First-principles data

Calculations on Al3Se4 [P-3m1] with r2SCAN+rVV10 yield a mean atomic volume of 22.1 Å3/atom.
Calculations on Ba3AuSn33 [R3m] with DFT (r2SCAN) yield a mean atomic volume of 38.3 Å3/atom.
Calculations on ScRu4Ga4 [I4/mmm] with DFT (r2SCAN) yield a mean atomic volume of 15.5 Å3/atom.
As measured, Fe3Ge (P63/mmc) has a volume of 12.21 Å³/atom (diffraction). Calculations on L12 Fe3Ge with revTPSS yield a mean atomic volume of 11.5 Å3/atom.